{"formula": "Sc2Pt5In4", "sg": "P3m1", "xc": "r2SCAN", "volume [Å^3/atom]": 18.8}
{"formula": "laurionite (lead hydroxychloride)", "xc": "r2SCANh", "volume [Å^3/atom]": 17.6, "experiment": "volume = 17.33 Å³/atom (diffraction)"}